Computed values

Q: What does PBEsol give for tetragonal Sc3Fe2Cu (#123)?
A: The volume per atom is 15 Å³/atom.

Task: estimate the HSE06 result for tetragonal K2MgH4 (#139).
Answer: volume per atom 16 Å³/atom
Experiment gives it a volume of 15.82 Å³/atom (diffraction).

Q: What does PBEsol give for Y2V2O7 (C2/m)?
A: The volume per atom is 14 Å³/atom.

Q: What does Stillinger-Weber (force field) give for tetragonal CdZn4Se4Te (#119)?
A: The volume per atom is 25 Å³/atom.